Calculated properties

Ca4MnSe5 [R-3m, no. 166] / r²SCAN+rVV10 / atomic volume 25 Å³ per atom
V2OSe2 [I4/mmm, no. 139] / PBE / enthalpy of formation -1.2 eV/atom
BaB4O7 [C2] / AFQMC on cohesion (with the RPA's size correction) / AFQMC cohesive energy 6.63 eV/atom / correlation share of E_coh 28 %
Ti3Fe3Si2B [P-62m, no. 189] / r2SCAN / maximum on-site magnetic moment 1.75 μB / volume magnetization μ_0M 0.00 T / abs(P(E_F)) 0.0 % / energy gain of the FM state over the most stable alternative spin configuration -124 meV per magnetic atom
ThOF2 [P6_3/mmc, no. 194] / r2SCAN / r2SCAN high-frequency relative permittivity 3.63
LaAuS2 [P2_1/c, no. 14] / r2SCAN / theoretical density 6.10 g/cc / cohesive energy of the solid 4.90 eV/atom
RbMo3Te3 [P6_3/m, no. 176] / r²SCAN+rVV10 / atomic volume 28 Å³ per atom
CsFe(CO3)2 [R-3, no. 148] / HSE06 / computed band gap E_g 3.5 eV
Li3P2O2N3 [P2_1, no. 4] / r2SCAN / net spin moment 0.0 Bohr magnetons per atom
pyrochlore Y2Ti2O7 [Fd-3m] / r²SCANh / computed band gap E_g 4.2 eV
TiVRh6 [Fm-3m, no. 225] / r2SCAN / net spin moment 0.0 Bohr magnetons per atom
ThOTe [P4/nmm, no. 129] / r²SCAN+D4 / atomic volume 22 Å³ per atom; vs measured: volume = 21.27 Å³/atom (100 K, diffraction)
CsAuO2 [I41/amd] / r2SCAN / atomic volume 27 Å³ per atom
Li2CaTa2O7 [Cmcm, no. 63] / r2SCAN / enthalpy of formation -3.0 eV/atom
Heusler Co2MnSi [Fm-3m] / PBE / theoretical density 7.49 g/cc / formation energy ΔE_cp relative to the most competing phases -64 meV per atom / cohesive energy of the solid 5.06 eV/atom / total DOS at the Fermi energy 0.32 per eV per atom
LiPd2Sn [Fm-3m, no. 225] / r2SCAN / theoretical density 9.00 g/cc / formation energy ΔE_cp relative to the most competing phases -61 meV per atom / total DOS at the Fermi energy 0.38 per eV per atom